[r²SCAN] cubic K₂LiTlCl₆ (#225): ΔEf = -1.7 eV per atom
[r2SCANh] stannite CuZn₂InSe₄: ΔEf = -0.8 eV per atom
[HSE06] wurtzite magnesium telluride: ΔEf = -1.0 eV per atom; vs measured: formation enthalpy -208 kJ/mol (powder, tabulated experimental enthalpy)
[r²SCAN] orthorhombic MgCoSi (#62): ΔEf = -0.3 eV per atom
[r2SCANh] rhombohedral Mg₂SiS₄ (#148), spin-restricted: ΔEf = -1.2 eV per atom
[PBE] CsYMgTe3 (Cmcm): ΔEf = -1.3 eV per atom
[r2SCAN+U+rVV10] tetragonal CuVOF₅ (#75): ΔEf = -2.4 eV per atom
[r²SCAN] BaSb2O6 (P63/mcm): ΔEf = -2.1 eV per atom